Calculated properties

crystal & symmetry & system & method & remark & result & expt. \\
\hline
MnCo4Pt & P2/m & +3% uniaxial strain along [100] & PBEsol+DMFT & - & largest lasting moment of a d shell in the paramagnet 3.252 μB; largest instantaneous moment of a d shell 3.489 μB & - \\
hexagonal InTi4CN2 & P-6m2 & - & GFN1-xTB (tight binding) & - & shear modulus (Hill average) 136.7 GPa; Young's modulus (Hill average) 345.7 GPa; elastic constant C11 423.7 GPa; elastic constant C12 151.1 GPa; elastic constant C13 138.8 GPa; elastic constant C33 497.8 GPa & - \\
hexagonal GaNi2Ba & P63/mmc & - & HSE06 & without LO-TO splitting & top optical phonon 237 cm-1 & - \\
trigonal Mg2SiO4 & P-3m1 & - & PBEsol & - & static permittivity 7.7 & Mg2SiO4 (forsterite, Pnma): static permittivity 6.2 (298 K) \\
orthorhombic IrFe3 & Immm & - & r2SCAN & - & volume 12.7 Å³/atom & - \\
orthorhombic Co2USi2 & Fmmm & - & PBEsol & - & net moment 0.00 μB/atom & - \\
BaCu2SnGe & I4mm & - & optB88-vdW & - & density of states within about 0.2 eV of the Fermi level 0.392 states/eV per atom & - \\
rhombohedral AlIn4PSb4 & R3m & - & PBEsol & - & energy of formation -0.09 eV/atom & - \\
marcasite-type FeSe2 & - & - & WC & - & computed smallest direct gap 0.695 eV & - \\
tetragonal RuNiSmGe2 & I-4m2 & - & HSE06 & doubtful: the run may have ended in a false, metastable or unconverged electronic or spin state & net moment 1.19 μB/atom & - \\
tetragonal Au4Cu4Ru & I4/mmm & - & r2SCAN+rVV10 & - & computed band gap 0.00 eV & - \\
cubic BiInCs2I6 & Fm-3m & - & PBEsol & - & volume 47.4 Å³/atom & - \\
InBi & P-6m2 & +1% uniaxial strain along [0001] & PBEsol & - & volume 28.8 Å³/atom & unstrained InBi (P4/nmm): volume 29.88 Å³/atom (diffraction) \\
SrHfO3 & R-3c & - & HSE06 & - & computed band gap 5.75 eV & SrHfO3 (cubic perovskite, Pm-3m): band gap 6.1 eV \\
tetragonal CuLaOSe & P4/nmm & - & rev-vdW-DF2 & - & volume 18.3 Å³/atom & volume 18.19 Å³/atom (diffraction) \\
cubic CoRh3 & Pm-3m & - & OFR2 & - & density of states within about 0.2 eV of the Fermi level 1.318 states/eV per atom; mean Fermi velocity 3.669 10⁵ m/s; spin polarisation near the Fermi level -10.31 %; largest spin moment on one atom 1.926 μB & - \\
perovskite TaKO3 & - & +0.5% equibiaxial strain in (110) & r2SCAN & - & energy relative to the unstrained cell 0.709 meV/atom; mean in-plane stress, positive in tension 2.082 GPa & - \\
orthorhombic AlScAgLiSe4 & Aem2 & - & PET-MAD-S 1.6 (machine-learned potential) & - & volume 25.6 Å³/atom & - \\
tetragonal BaLi2SiSe4 & I-42m & - & PBEsol & - & bulk modulus 38 GPa & - \\
tetragonal Ti2Si & I4/mcm & - & LDA (VWN) & - & density of states within about 0.2 eV of the Fermi level 0.538 states/eV per atom & - \\
rhombohedral TlBa2SbO6 & R-3 & - & HSE06 & - & lowest optical phonon at the zone centre (negative if imaginary) 26.00 cm⁻¹ & - \\
tetragonal CuNi6Fe & P4/mmm & - & PBEsol & - & density 9.254 g/cm³; mean distance to the nearest neighbour 2.452 Å; lattice constant a 3.484 Å; lattice constant c 6.969 Å; mean distance from the Ni site to its 12 nearest neighbours 2.464 Å & - \\
orthorhombic HgAsP & I212121 & - & PBEsol+D3 & doubtful: it includes the strain energy of another functional's geometry & energy of formation 0.06 eV/atom & - \\
C4H20Al4Cl2P2O6 & P-1 & - & rVV10 & doubtful: the cell isn't fully relaxed & mean electron mass 1.33 m_e & - \\
hexagonal Zr2S & P63/mmc & - & HSE12s & - & density of states within about 0.2 eV of the Fermi level 0.328 states/eV per atom & - \\
KPbBr3 & R-3c & - & GW (G₀W₀@PBE) & - & computed band gap 3.59 eV & - \\
Y2SnTe4 & P-1 & C2/m order & PBE0 & - & computed band gap 1.48 eV & - \\
La6Mn2InGaS14 & P3 & no spin & rMS-RPBEl & doubtful: it includes the strain energy of another functional's geometry & energy relative to the ferromagnetic start 1317 meV per Mn atom & - \\
tetragonal Hf4O4TeS3 & I4mm & - & r2SCAN+D3(BJ) & - & energy of formation -2.73 eV/atom & - \\
TeCl4 & I41/amd & - & rSCAN & - & mean electron mass 1.35 m_e & - \\
orthorhombic Co3NP & Cmcm & - & HSE06 & - & volume 9.3 Å³/atom & - \\
rhombohedral MgCaPH & R-3m & +2% equibiaxial strain in (0001) & r2SCAN & - & computed smallest direct gap 2.649 eV & - \\